SCAN+rVV10 predicts that rhombohedral tantalum(IV) selenide in R-3m, #166 has a mean atomic volume of 22.5 Å³ per atom. Experimentally, TaSe2 (P63/mmc) has a volume of 21.58 Å³/atom (diffraction).
PET-OMat-S (machine-learned potential) gives trigonal SrLaZn2Si2 in P-3m1, #164 a mean atomic volume of 23.5 Å³ per atom.
r2SCAN meta-GGA predicts that Ta4OsRu3 in C2 has a mean atomic volume of 16.0 Å³ per atom.
r2SCAN meta-GGA gives tetragonal LuMnRuSi2 in I-4m2, #119 a mean atomic volume of 15.8 Å³ per atom.
r2SCAN meta-GGA predicts that triclinic Cu4Al4Te3SeS4 in P1, #1 has a mean atomic volume of 21.9 Å³ per atom.
HSE06 hybrid DFT gives Zr5NbB3C2 in C2/m a mean atomic volume of 14.6 Å³ per atom.
PET-OMat-S (machine-learned potential) gives orthorhombic ZrRuIn in Cmcm, #63 a mean atomic volume of 19.3 Å³ per atom.
PET-OMat-S (machine-learned potential) predicts that monoclinic calcium triphosphide in C2/m, #12 has a mean atomic volume of 20.2 Å³ per atom.
optPBE-vdW gives orthorhombic Sr4CuNi3Ge2Si2 in Fmm2, #42 (remark: doubtful: it relaxed to a cell whose proportions differ from the given one's by over 8%) a mean atomic volume of 23.6 Å³ per atom.
r2SCAN meta-GGA gives monoclinic La2Ir2Ga3 in C2/m, #12 a mean atomic volume of 20.7 Å³ per atom.
r2SCAN meta-GGA predicts that orthorhombic SrPt2In3 in Cmcm, #63 has a mean atomic volume of 22.6 Å³ per atom.
DFT (PBEsol) gives orthorhombic cesium calcium tribromide in Cmcm, #63 a mean atomic volume of 34.7 Å³ per atom.
HSE06 hybrid DFT gives triclinic W2OsTe4 in P-1, #2 a mean atomic volume of 25.6 Å³ per atom.
MACE-MPA-0 (machine-learned potential) gives orthorhombic Ba2SrAu3Zn6Ga3 in Fmm2, #42 a mean atomic volume of 22.6 Å³ per atom.
DFT (PBEsol) gives tetragonal Au2Al in I4_1/amd, #141 a mean atomic volume of 16.9 Å³ per atom.
DFT (PBEsol) gives tetragonal Ti3WCo2 in P4/mmm, #123 a mean atomic volume of 13.7 Å³ per atom.
r2SCAN+SOC predicts that tetragonal Sc3Ru2Al in P4/mmm, #123 has a mean atomic volume of 17.4 Å³ per atom.
DFT (PBEsol) predicts that orthorhombic HfTaW2Si2 in Fmm2, #42 has a mean atomic volume of 15.4 Å³ per atom.
DFT (PBEsol) gives tetragonal ZrTiSi in I4/mmm, #139 a mean atomic volume of 17.1 Å³ per atom.
DFT (PBEsol) gives Hf2Se3 in P21/m a mean atomic volume of 22.0 Å³ per atom.
HSE06 hybrid DFT predicts that monoclinic CdBe2Se3 in Cc, #9 has a mean atomic volume of 20.4 Å³ per atom.
r2SCAN meta-GGA predicts that orthorhombic Li5Y3 in Amm2, #38 (remark: doubtful) has a mean atomic volume of 25.5 Å³ per atom.
PET-OMAD-S (machine-learned potential) predicts that triclinic LaY5SbAs5 in P1, #1 has a mean atomic volume of 25.4 Å³ per atom.
PET-OMat-S (machine-learned potential) gives orthorhombic LaWB4 in Cmmm, #65 a mean atomic volume of 11.6 Å³ per atom.
PET-OMat-S (machine-learned potential) predicts that Hg2Mo2Ni3Ir in I4mm has a mean atomic volume of 15.0 Å³ per atom.
r2SCAN meta-GGA gives monoclinic Hg2Tl4TeO in P2/m, #10 (remark: doubtful: it relaxed to a cell whose proportions differ from the given one's by over 8%) a mean atomic volume of 31.3 Å³ per atom.
MACE-MPA-0 (machine-learned potential) gives ZrAuGa in F-43m a mean atomic volume of 21.0 Å³ per atom.
BEEF-vdW gives Pt4SSe4Te3 in Pm a mean atomic volume of 24.4 Å³ per atom.
DFT (PBEsol) predicts that tetragonal LaYO2Te in I4mm, #107 has a mean atomic volume of 20.1 Å³ per atom.
r2SCAN meta-GGA predicts that In2TeS4 in I4/m has a mean atomic volume of 26.7 Å³ per atom.
DFT (PBEsol) predicts that Ba2VS4 in P21/m has a mean atomic volume of 25.9 Å³ per atom.
DFT (PBEsol) predicts that tetragonal Mn5Fe2Ni3 in P4/mmm, #123 has a mean atomic volume of 11.3 Å³ per atom.